r²SCANh predicts that InLa₃O₆ (No. 36) has a calculated least direct gap of 4.24 eV, a calculated band gap with spin-orbit coupling of 4.10 eV, a density of 6.36 g/cm³ and an energy above competing phases of 30 meV/atom.
HSE06 hybrid DFT gives Cu2InGaSeS3 (P1) a calculated least direct gap of 1.50 eV.
HSE06 hybrid DFT predicts that InRb₃Sb₂ (No. 72) has a calculated least direct gap of 1.24 eV.
r²SCANh predicts that Mn₅O₈ (No. 12) has a calculated least direct gap of 2.13 eV, a density of 4.99 g/cm³ and an energy above competing phases of 3 meV/atom. As measured, Mn5O8 (C2/m) has a density of 4.85 g/cm³ (monoclinic, 293 K).
r²SCAN+rVV10 predicts that TlCuTe (P21/m) has a calculated least direct gap of 0.98 eV.
HSE06 hybrid DFT gives ferroelectric orthorhombic ZrO₂ a calculated least direct gap of 5.63 eV. When ZrO2 (monoclinic, P21/c) is measured, the smallest direct gap is 5.3 eV (electron energy loss spectroscopy).
r²SCAN+U predicts that Fe₄P₇O₂₄ (No. 2) has a calculated least direct gap of 0.07 eV.
HSE06 hybrid DFT predicts that MgMnTe2 (P-3m1) has a calculated least direct gap of 2.07 eV.
HSE06+D3 gives BiTeI (No. 156) a calculated least direct gap of 1.56 eV, a calculated band gap with spin-orbit coupling of 0.24 eV, a density of 7.21 g/cm³ and an energy above competing phases of -21 meV/atom. Measurements on BiTeI (P3m1) find a band gap of 0.38 eV (trigonal layered ambient-pressure phase) and a density of 6.91 g/cm³ (experimental density). Measurements on BiTeI (P-3m1) find a band gap of 0.38 eV.
HSE06+D3 predicts that SnTl₂Cl₄F₂ (No. 12) has a calculated least direct gap of 4.96 eV, a calculated band gap with spin-orbit coupling of 4.77 eV, a density of 4.79 g/cm³ and an energy above competing phases of 26 meV/atom.
HSE06 hybrid DFT predicts that Ca3GeO (Pnma) has a calculated least direct gap of 0.64 eV and a calculated band gap with spin-orbit coupling of 0.59 eV. Experimentally, Ca3GeO (Imma) has an optical gap of 0.8 eV (from a Tauc plot for a direct gap, at room temperature, by diffuse reflectance, on a pressed powder).
HSE06 hybrid DFT predicts that defect chalcopyrite Al₂CdTe₄ has a calculated least direct gap of 2.52 eV and a calculated band gap with spin-orbit coupling of 2.23 eV.
HSE06 hybrid DFT predicts that RbCaSb (P4/nmm) has a calculated least direct gap of 2.30 eV and a calculated band gap with spin-orbit coupling of 2.09 eV.
HSE06 hybrid DFT gives AgTmTe₂ (No. 164) (remark: 4f levels left out) a calculated least direct gap of 1.89 eV.
HSE06 hybrid DFT gives ordered CaSe₀.₂₅S₀.₇₅ (No. 221) a calculated least direct gap of 3.29 eV.
HSE06 hybrid DFT predicts that GaInAg₂S₄ (No. 82) has a calculated least direct gap of 1.86 eV.
HSE06 hybrid DFT predicts that Ru₃Hf₂Sb₂ (No. 160) has a calculated least direct gap of 1.26 eV and a calculated band gap with spin-orbit coupling of 1.07 eV.
HSE06 hybrid DFT predicts that ScSF (No. 63) has a calculated least direct gap of 3.33 eV.
HSE06 hybrid DFT predicts that GaGd₃O₆ (No. 36) has a calculated least direct gap of 5.43 eV and a calculated band gap with spin-orbit coupling of 5.26 eV.
HSE06 hybrid DFT predicts that Li₄Ge₂O₅ (No. 8) (no spin) has a calculated least direct gap of 4.85 eV and a density of 3.34 g/cm³.
HSE06 hybrid DFT predicts that ZnAs (Pbca) has a calculated least direct gap of 1.37 eV and a calculated band gap with spin-orbit coupling of 0.91 eV. As measured, it has a band gap of 0.9 eV (diffuse reflectance).
HSE06 hybrid DFT gives TaScO₄ (No. 65) a calculated least direct gap of 4.20 eV.
HSE06 hybrid DFT gives In₂Ba₃O₅Cl₂ (No. 139) a calculated least direct gap of 3.86 eV and a calculated band gap with spin-orbit coupling of 2.92 eV.
HSE06 hybrid DFT predicts that Al₁₇O₂₁N₃ (No. 1) has a calculated least direct gap of 5.89 eV.